{"compound": "tetragonal SnPd2SrP", "space_group": "I4mm, tetragonal", "system": "+1.2% biaxial strain in the (001) plane", "method": "r2SCAN", "mean atomic volume [Å3/atom]": 20.8}
{"compound": "monoclinic WCaBa2O6", "space_group": "C2/m, monoclinic", "method": "r2SCAN", "mean atomic volume [Å3/atom]": 14.9, "expt.": "WCaBa2O6 (I4/m): volume = 14.76 Å³/atom (diffraction)"}
{"compound": "monoclinic YLiBr4", "space_group": "P2/m, monoclinic", "system": "+1% uniaxial strain along [010]", "method": "PET-OMAD-S+D3(BJ) (machine-learned potential)", "mean atomic volume [Å3/atom]": 26.9}
{"compound": "Ni5GaP", "space_group": "P4/mmm", "method": "HSEsol", "mean atomic volume [Å3/atom]": 10.9}
{"compound": "Ba2IrPtO6", "space_group": "P-3m1", "method": "r2SCAN", "mean atomic volume [Å3/atom]": 15.3}
{"compound": "tetragonal Al2CuCo", "space_group": "P4/mmm, tetragonal", "method": "PBEsol", "mean atomic volume [Å3/atom]": 12.1}
{"compound": "CaPb2Te3", "space_group": "C2/c", "method": "PET-MAD-S 1.6 (machine-learned potential)", "mean atomic volume [Å3/atom]": 34.2}
{"compound": "Li2SnGeS4", "space_group": "Cm", "method": "r2SCAN", "mean atomic volume [Å3/atom]": 21.6}
{"compound": "trigonal B6NP4As", "space_group": "P3m1, trigonal", "system": "at 10 GPa", "method": "PET-MAD-S 1.6 (machine-learned potential)", "mean atomic volume [Å3/atom]": 10.6}
{"compound": "B2PAs", "space_group": "P3m1", "system": "-1.2% biaxial strain in the (0001) plane", "method": "PET-OMat-S (machine-learned potential)", "mean atomic volume [Å3/atom]": 12.6}
{"compound": "CaScAl6", "space_group": "P4/mmm", "system": "+3% biaxial strain in the (001) plane", "method": "PBEsol", "mean atomic volume [Å3/atom]": 18.9}
{"compound": "C14H12N2O4", "space_group": "P-1", "method": "rVV10", "mean atomic volume [Å3/atom]": 9.2, "expt.": "volume = 9.58 Å³/atom (150 K, diffraction)"}
{"compound": "C28H20N2O4", "space_group": "C2/c", "method": "PET-OMat-S+D3(BJ) (machine-learned potential)", "mean atomic volume [Å3/atom]": 9.4, "expt.": "volume = 9.51 Å³/atom (123 K, diffraction)"}
{"compound": "monoclinic Sn3Pb2CdTe5Se", "space_group": "Cm, monoclinic", "method": "PBEsol", "mean atomic volume [Å3/atom]": 30.4}
{"compound": "Bi5CN4", "space_group": "I4/m", "method": "r²SCAN-L", "remark": "doubtful: it relaxed to a cell whose proportions differ from the given one's by over 8%", "mean atomic volume [Å3/atom]": 18.1}
{"compound": "monoclinic Pb7S5Se2", "space_group": "C2/m, monoclinic", "system": "-1.5% biaxial strain in the (001) plane", "method": "PBEsol", "mean atomic volume [Å3/atom]": 26.0}